Computed values

Within DFT (PBE), the (11-20) surface of hcp Ru (P63/mmc) (8.2 Å film) is found to have a density of states within about 0.2 eV of the Fermi energy of 1.511 states/eV per atom.

Within DFT (PBE), hcp Gd (P63/mmc) is found to have a Fermi velocity averaged over the Fermi surface of 2.277 10⁵ m/s and a highest spin magnetic moment among all atomic sites of 7.220 Bohr magnetons. Measurements on it find an ordered moment of 6.44 μB (single crystal, for Gd, local 4f moment by spin density integration, below saturation at unstated measurement temperature, excludes conduction electron polarization, polarized neutron diffraction).

Within rev-vdW-DF2, Bi2GeSe2Te2 (R3m) is found to have an average volume per atom of 29.9 Å3/atom.

Ge2MoSi2W (Amm2) was studied in optB88-vdW, where its density of states within about 0.4 eV of the Fermi energy equals 0.204 states/eV per atom.

The (110) face of As2Fe2LiZn (Pmma) (3.8 Å thick) was studied in DFT (PBE) (remark: doubtful), where its calculated bandgap equals 0.00 eV.

A two-dimensional (2D) nanosheet of antimony phosphide (Aem2) (number of layers: 4) was studied in PBE+D3(BJ) (remark: doubtful), where its density of states within about 0.2 eV of the Fermi energy equals 0.119 states/eV per atom.

Within DFT (PBEsol), the (101) surface of NiO (P42/mmc) (4.9 Å film) is found to have a work function Φ of 5.12 eV. Measurements on NiO (NaCl type, Fm-3m) find a work function of 5.55 eV.

The (001) face of rock-salt hafnium nitride (13.5 Å thick) was studied in DFT (PBE), where its density of states within about 0.2 eV of the Fermi energy equals 0.274 states/eV per atom.

N substituting for C in K2PtC2 (P-3m1) (1 in 12) was studied in DFT (r2SCAN), where its lattice parameter a equals 5.141 Å, its c-axis lattice parameter equals 5.186 Å, its average distance from the dopant site to its nearest neighbor equals 1.209 Å and its atomic volume change ΔΩ/Ω_0 equals 0.171 %.

Within HSE06@PBE, the (110) face of zinc-blende GeSi (slab thickness 9.8 Å, H-passivated) is found to have a conduction band minimum below the vacuum level of 3.16 eV.

The (11-20) face of BGaP2 (P3m1) (5.2 Å thick) was studied in DFT (LDA), where its valence band maximum below the vacuum level equals 5.44 eV.

Within PET-OMAD-S (machine-learned potential), the (001) surface of karrooite (MgTi2O5) (Cmcm) (10.1 Å film) is found to have a surface energy σ of 1.27 J m-2.

The (11-20) surface of hexagonal WO3 (P6/mmm) (12.4 Å film) was studied in AM05, where its conduction band minimum below the vacuum level equals 6.27 eV. In experiments on WO3 (P21/c), the electron affinity is 6.4 eV.

The (110) surface of AlN (Fm-3m) (12.9 Å film) was studied in PBE0@PBE, where its calculated bandgap equals 3.05 eV. Experimentally, bulk AlN (2H, P63mc) has a band gap of 6.2 eV (direct).

cupric oxide (P42/mmc) was studied in DFT (PBE), where its formation energy per atom equals -0.57 eV atom⁻¹. In the lab, CuO (tenorite, C2/c) shows a formation enthalpy of -157.3 kJ/mol (298 K).

Within DFT (LDA), AlInO3 (Imma) (remark: doubtful: it includes the strain energy of another functional's geometry) is found to have a formation energy per atom of -2.51 eV atom⁻¹.

The (001) surface of Cd (Fm-3m) (13.5 Å film) was studied in PBE+SOC (remark: doubtful), where its density of states within about 0.2 eV of the Fermi energy equals 0.389 states/eV per atom.

Within GFN1-xTB (tight binding), HfSi2N4 (R3m) is found to have a calculated bandgap of 1.41 eV.

The (010) face of O4TaW (Cmmm) (10.7 Å thick) was studied in DFT (PBEsol) (remark: doubtful), where its density of states within about 0.2 eV of the Fermi energy equals 0.435 states/eV per atom.

Within DFT (PBEsol), the (101) face of titanium diantimonide (I4/mcm) (4.3 Å thick) is found to have a density of states within about 0.2 eV of the Fermi energy of 0.938 states/eV per atom.

Within DFT (LDA), a sheet of CoPI (Pca21) (1 layer) is found to have a density of states within about 0.2 eV of the Fermi energy of 0.587 states/eV per atom.

As2Na2Pt (Cmcm) was studied in PET-OMat-S (machine-learned potential), where its formation energy per atom equals -0.42 eV atom⁻¹.

beta-hafnium nitride chloride (at a (0001) biaxial strain of +1.6%, indices referred to the ordered structure's axes) was studied in PBE+D3(BJ), where its lattice parameter a equals 3.631 Å and its c-axis lattice parameter equals 27.34 Å. In experiments on unstrained HfNCl (beta (SmSI-type), R-3m), a = 3.58, c = 27.71 Å (hexagonal setting, powder XRD).

AgAlLi2 (F-43m) was studied in DFT (LDA), where its density of states within about 0.4 eV of the Fermi energy equals 0.330 states/eV per atom.